tetragonal zircon bismuth vanadate, -1.2% uniaxial strain parallel to [110] by DFT-PBE -> mean atomic volume 15 Å³ per atom [experimental value: unstrained BiVO4 (I41/amd): volume 14.63 Å³/atom (diffraction)]